[r²SCAN] Co1 Cu8 [I4/mmm, tetragonal]: atomic volume = 11 Å³/atom
[r²SCAN] C1 N1 Nb4 [I-4m2, tetragonal]: atomic volume = 14 Å³/atom
[PBEsol] Au3 Sn1 [Pmmn, orthorhombic]: atomic volume = 19 Å³/atom
[PBEsol] Au2 Cu2 Sb1 Sn1 [I4mm, tetragonal]: atomic volume = 18 Å³/atom
[PBEsol] Au6 Ca1 Pd1 [I4/mmm, tetragonal]: atomic volume = 17 Å³/atom
[HSE06] Al2 Ba1 Ga2 Sr1 [P4mm, tetragonal]: atomic volume = 27 Å³/atom
[r2SCAN+D3(BJ)] NbV3O10 [Pm]: atomic volume = 12 Å³/atom
[HISS] As3 Ga2 In2 N1 [Cm, monoclinic]: atomic volume = 21 Å³/atom
[HISS] Zr2PdAu3Al2 [P3m1]: atomic volume = 18 Å³/atom
[MS2] WC-type hafnium monosulfide, biaxially strained by -1.2% in the (11-20) plane: atomic volume = 17 Å³/atom
[r²SCAN] Ca3 Pb1 Sn2 Te6 [C2/m, monoclinic]: atomic volume = 33 Å³/atom
[HSE06] NiGe (nickel germanide) [Pmmn, orthorhombic]: atomic volume = 13 Å³/atom; vs expt.: NiGe (Pnma): volume = 13.40 Å³/atom (diffraction)
[PET-MAD-S 1.6 (machine-learned potential)] TiV3 [Fm-3m]: atomic volume = 14 Å³/atom
[PBEsol] C1 Ge5 Sn2 [Cmm2, orthorhombic], biaxially strained by +0.8% in the (100) plane: atomic volume = 22 Å³/atom
[r²SCAN] C4 Mo1 V4 [I4/m, tetragonal]: atomic volume = 10 Å³/atom
[HSE06] ScPtNiSn [F-43m]: atomic volume = 16 Å³/atom